Computed values

crystal  symmetry  case  method  remark  result  measured
Ge$_2$Sc$_2$Te$_5$  P$\bar{3}$m1  ε$_{biax}$ = -1.2% in the (0001) plane  rVV10  -  calculated band gap 0.64 eV  -
Heusler Zn$_2$CuAu  Fm$\bar{3}$m  +2% axial strain in the [111] direction  GGA-PBE  -  cell volume per atom 14.7 Å^3/atom  unstrained Zn2CuAu (Fm-3m): volume = 14.26 Å³/atom (diffraction)
BiI3-type FeCl$_3$  -  -  HSEsol  -  calculated minimum vertical band gap 2.978 eV; maximum local spin moment 4.080 Bohr magnetons  ordered moment = 4.3 μB (for Fe, 4.2 K)
MoSeTe  -  sheet, +1.5% uniaxial strain in its plane, at right angles to a shortest lattice vector, other dimensions held  HSE06@PBE  doubtful  CBM depth below vacuum 3.94 eV  -
PdPt3SiGe3  Pm  +1.6% biaxial strain in the (010) plane  SevenNet-l3i5 (machine-learned potential)  -  energy difference ΔE with respect to the unstrained lattice 2.651 meV atom⁻¹; average of the two in-plane principal stresses (tension taken as positive) 1.629 GPa  -
hexagonal LaBr$_3$  P6$_3$/m  -  GGA-PBE  -  cell volume per atom 32.3 Å^3/atom  volume = 30.98 Å³/atom (diffraction)
VMgSrO$_4$  I4mm  P = 10 GPa  MACE-MPA-0 (machine-learned potential)  -  cell volume per atom 11.8 Å^3/atom  -
Ru$_2$LaAs$_2$  I4/mmm  -  GGA-PBEsol  -  lowest zone-centre optic mode frequency (negative when imaginary) 98.05 cm⁻¹  -
NbP  I41md  -  LDA  -  cell volume per atom 15.5 Å^3/atom  -
SnAgLi$_2$  F$\bar{4}$3m  -  PET-MAD-S 1.6 (machine-learned potential)  -  cell volume per atom 17.5 Å^3/atom  volume = 17.58 Å³/atom (diffraction)
Ru$_2$LaKO$_6$  I$\bar{4}$2m  ε$_{biax}$ = -0.75% in the (001) plane  r²SCAN  -  a-axis length 5.474 angstrom; length of lattice vector c 8.026 angstrom; crystal density 6.576 g/cm3; ⟨d$_{NN}$⟩ 2.094 angstrom; minimum distance from Ru to its nearest neighbors 1.974 angstrom; distance from ruthenium to the furthest atom in its first coordination sphere 2.006 angstrom  -
AlPtRhFe  Pmmm  P = 4.5 GPa  GGA-PBEsol  -  distance from rhodium to the furthest atom in its first coordination sphere 2.807 angstrom; relative volume change -1.982 %  -
AlGa$_2$P$_3$  P3m1  -  GGA-PBEsol  -  lowest zone-centre optic mode frequency (negative when imaginary) 50.70 cm⁻¹  -
α-HgS  -  -  PBE+D3(BJ)  -  hole effective mass (harmonic mean over directions) 0.889 m_0  -
L12 Au$_3$Cu  -  lattice fixed to that of LiAu$_3$  GGA-PBE  -  ⟨d$_{NN}$⟩ 2.883 angstrom; mean Cu-site bond distance (CN = 12) 2.883 angstrom  -
ordered Mg$_{0.5}$Zn$_{0.5}$O  R$\bar{3}$m  -  MACE-MPA-0 (machine-learned potential)  -  lowest zone-centre optic mode frequency (negative when imaginary) 103.9 cm⁻¹  -
SnMgGe$_2$N$_4$  Cm  -  LDA  doubtful  hole effective mass (harmonic mean over directions) 0.779 m_0  -
AlBN$_2$  P$\bar{4}$m2  +3.6% [100]/[001] shear strain  PET-MAD-S 1.6+D3(BJ) (machine-learned potential)  -  lowest zone-centre optic mode frequency (negative when imaginary) 447.7 cm⁻¹  -
InScY$_6$N$_8$  P2/m  -  PET-MAD-S 1.6 (machine-learned potential)  without LO-TO splitting  highest-frequency Γ mode without LO–TO splitting 579 cm⁻¹  -
In$_3$Co  P4$_2$/mnm  -  GGA-PBE  -  electronic DOS in a window of about ±0.4 eV centered on the Fermi energy 0.395 states/eV per atom  -
Mg$_6$SeTe$_5$  Cm  -  PET-MAD-S 1.6 (machine-learned potential)  -  E$_f$ -1.14 eV/atom  -
CePbGa₂O₆  R32, no. 155  uniaxially strained by -0.75% along [0001]  GGA-PBE  doubtful: the differences between the cells may be largely numerical noise or rounding  hole effective mass (harmonic mean over directions) 1.872 m_0  -
Fe2Co2PtNi7  Pmm2  -  EAM (force field)  -  compression modulus 176 GPa  -
Al$_2$Tl$_2$SSe$_3$  P3m1  -1.6% axial strain in the [1$\bar{1}$00] direction  PBE+D3(BJ)  -  calculated band gap 0.68 eV  -